DFT results

Sc-Ir-Ga-Al compound Sc$_3$IrGa$_2$Al$_3$ (No. 189)
functional: DFT-PBEsol
K$_0$: 110 GPa

chalcopyrite MgSiAs2 (I-42d)
functional: DFT-HSE06
lattice parameter along the a axis: 5.910 angstrom
lattice parameter c: 10.68 angstrom
volumetric mass density: 3.599 g/cm3
mean nearest-neighbor separation: 2.421 angstrom
lab value: a = 5.908, c = 10.6 Å

CaPbSO$_6$ (No. 149)
functional: DFT (LDA)
static k value: 15

AgCuCdSiTe4 (I-4)
functional: DFT-r2SCAN
mean atomic volume: 30 A^3/atom

Sc-La-Cu-Ga compound ScLaCuGa (No. 216)
functional: MS-B86bl
near-Fermi-level density of states (DOS, window half-width ≈ 0.2 eV): 0.887 states/eV per atom
average Fermi velocity: 2.413 10⁵ m/s

Si4As7N (R3)
functional: r²SCAN+rVV10
near-Fermi-level density of states (DOS, window half-width ≈ 0.4 eV): 0.158 states/eV per atom

Zr-Ir-In compound Zr$_3$Ir$_2$In$_3$ (No. 189)
functional: DFT-HSE06
theoretical energy gap: 0.0 eV

Mg-V-Fe compound MgVFe$_4$ (No. 216)
functional: PBEsol+SOC
remark: doubtful
net magnetic moment μ: 1.0 μ_B/atom

potassium rhodium oxide (KRhO$_2$) (No. 160)
functional: TASK
electron effective mass: 1.80 m_0

ordered RbAuSe$_{0.5}$Te$_{0.25}$S$_{0.25}$ (No. 44), external pressure of 2 GPa
functional: DFT-r2SCAN
mean clamped-ion dielectric constant: 4.879
directionally averaged long-wavelength refractive index: 2.209

VMoF6 (R-3), +1.5% uniaxial strain along [11-20]
functional: DFT-r2SCAN
mean atomic volume: 13 A^3/atom

Pb2Sn2Se3Te (Cm)
functional: MACE-MPA-0 (machine-learned potential)
Voigt–Reuss–Hill shear modulus: 13.42 GPa
Hill-averaged Young's modulus: 35.54 GPa
highest Γ-point phonon frequency of the simulation cell: 129.2 cm-1
Poisson's ratio (Voigt–Reuss–Hill average): 0.324
polycrystalline longitudinal elastic wave velocity v$_l$: 2.724 km s⁻¹
polycrystalline transverse sound velocity: 1.390 km s⁻¹

indium gallium antimonide (InGa$_2$Sb$_3$) (No. 12)
functional: PET-OMAD-S (machine-learned potential)
remark: without LO-TO splitting
highest-frequency Γ mode without LO–TO splitting: 228 cm-1

tantalum vanadium nitride (TaVN$_2$) (No. 31)
functional: DFT-PBEsol
near-Fermi-level density of states (DOS, window half-width ≈ 0.2 eV): 0.644 states/eV per atom

Ba-Co-Ir-Cu compound Ba$_2$Co$_3$IrCu$_2$ (No. 6)
functional: SevenNet-l3i5 (machine-learned potential)
Voigt–Reuss–Hill shear modulus: 24.28 GPa
Hill-averaged Young's modulus: 65.65 GPa
highest Γ-point phonon frequency of the simulation cell: 258.4 cm-1
mixing enthalpy with respect to R3m BaIr$_2$Cu and R3m BaCo$_2$Cu: 16.18 meV per atom
Poisson's ratio (Voigt–Reuss–Hill average): 0.352
polycrystalline longitudinal elastic wave velocity v$_l$: 3.694 km s⁻¹

Ti-Ru-Ni compound TiRu$_2$Ni (No. 123)
functional: DFT-r2SCAN
lowest optical phonon frequency at Γ (imaginary shown as negative): 140.3 cm-1